DFT results

We ran r2SCAN on trigonal GeTiO4 (P312) (+0.5% biaxial strain in the (0001) plane) and found that its calculated smallest direct gap is 4.579 eV.
When NbWAsP3 (Cm) (at 16 GPa) is calculated with PET-OMAD-S (machine-learned potential), the volume is 14.3 Å³/atom.
When rhombohedral yttrium orthoaluminate (R32) is calculated with PBE, the mean electron effective mass is 0.48 m_e.
We ran Stillinger-Weber (force field) on ZnHg4S5 (I-4m2) and found that its shear modulus (Hill average) is 21.82 GPa, its Young's modulus (Hill average) is 59.45 GPa, its elastic constant C11 is 112.2 GPa, its elastic constant C12 is 48.00 GPa, its elastic constant C13 is 58.38 GPa and its elastic constant C33 is 94.96 GPa.
We ran GW (G₀W₀@PBE) on cubic calcium zirconate (Pm-3m) (on the lattice of CaTiO3) and found that its calculated smallest direct gap is 5.357 eV.
When cubic VIr3 (Pm-3m) is calculated with MACE-MPA-0 (machine-learned potential), the lowest optical phonon at the zone centre (negative if imaginary) is 112.1 cm⁻¹.
When unstrained Te (P3121) is measured, the volume is 33.99 Å³/atom (diffraction). We ran r2SCAN on trigonal Te (P3121) (+2% biaxial strain in the (0001) plane) and found that its volume is 37.1 Å³/atom.
We ran rev-vdW-DF2 on orthorhombic GaBN2 (Pmm2) (on the lattice of AlBN2) and found that its calculated smallest direct gap is 2.044 eV.
When monoclinic Al2TaNbS8 (C2) (-1.5% biaxial strain in the (001) plane) is calculated with PBEsol (remark: doubtful), the hole mass (harmonic mean over directions) is 1.006 m_e.
When rhombohedral Rb2BiPb3 (R-3m) (on the lattice of K2BiPb3) is calculated with r2SCAN (remark: doubtful), the density of states within about 0.2 eV of the Fermi level is 0.483 states/eV per atom.
We ran LDA on tetragonal CsPbClBr2 (P4/mmm) (remark: doubtful: it includes the strain energy of another functional's geometry) and found that its formation energy is -1.52 eV/atom.
As measured, unstrained Ge (4-layer polytype, P63/mmc) has a highest zone-centre phonon of 299 cm⁻¹ (powder, Raman). When lonsdaleite germanium (-2.25% uniaxial strain along [11-20], other dimensions held) is calculated with PBE (remark: without LO-TO splitting), the highest zone-center phonon frequency is 289 cm-1.
We ran r2SCAN on hexagonal Ti3Al3C5 (P63/mmc) (on the lattice of Hf3Al3C5) and found that its mean distance to the nearest neighbour is 2.116 Å and its mean distance from the Ti site to its 6 nearest neighbours is 2.327 Å.
When trigonal CdSiAsCl (P3m1) is calculated with vdW-DF-C09 (remark: doubtful), the density of states within about 0.2 eV of the Fermi level is 0.225 states/eV per atom.
When orthorhombic AlPb2NbO6 (Amm2) (Amm2 order with 67% unlike pairs) is calculated with PBE, the bulk modulus is 146 GPa.
We ran LDA on hexagonal GaBS2 (P-6m2) (+1.2% biaxial strain in the (0001) plane) and found that its energy relative to the unstrained cell is 2.928 meV/atom and its mean in-plane stress, positive in tension is 2.648 GPa.